A freestanding sheet of Cu₂HfSe₃ in P2₁/m (2 monolayers) was studied in rVV10, where its electron affinity equals 4.54 eV. A neutral H vacancy (site 2 of 2) in K3H2GeNO3 in P-1 (40-atom cell, from the pure elements) was studied in r2SCAN meta-GGA, where its formation energy equals 2.42 eV. Within DFT (PBEsol), the (11-20) surface of YScCS in R3m (5.3 Å film) is found to have an electron affinity of 3.15 eV. Within r2SCAN meta-GGA, the point defect As_P in a sheet of AgP₂F₁₂ (1 of 6 replaced) is found to have a substitution energy of 2.99 eV. tritin tetraoxide (Sn₃O₄) in P2₁/c was studied in r2SCAN+D3(BJ)-ATM, where its calculated widest gap near the Fermi level equals 2.187 eV and its calculated gap between filled and empty levels equals 2.187 eV. Experiment gives Sn3O4 (P21/c) a band gap of 2.61 eV (nanostructure, diffuse reflectance). V9Zn2Si16 in P1 (close pair) was studied in HSE06 hybrid DFT, where its density of states within about 0.4 eV of the Fermi level equals 0.328 states/eV per atom. Within HSE06 hybrid DFT, a (101)-oriented NbCu₂ surface in I4/mmm (t_film = 10.5 Å) (remark: doubtful: it includes the strain energy of another functional's geometry) is found to have a surface energy of 1.98 J/m². Co substituting for Cu in Ag2CuVTe4 in P-42m (1 in 4) was studied in DFT (PBEsol), where its net spin moment of the cell equals 2 μB and its largest spin moment on one atom equals 1.390 μB.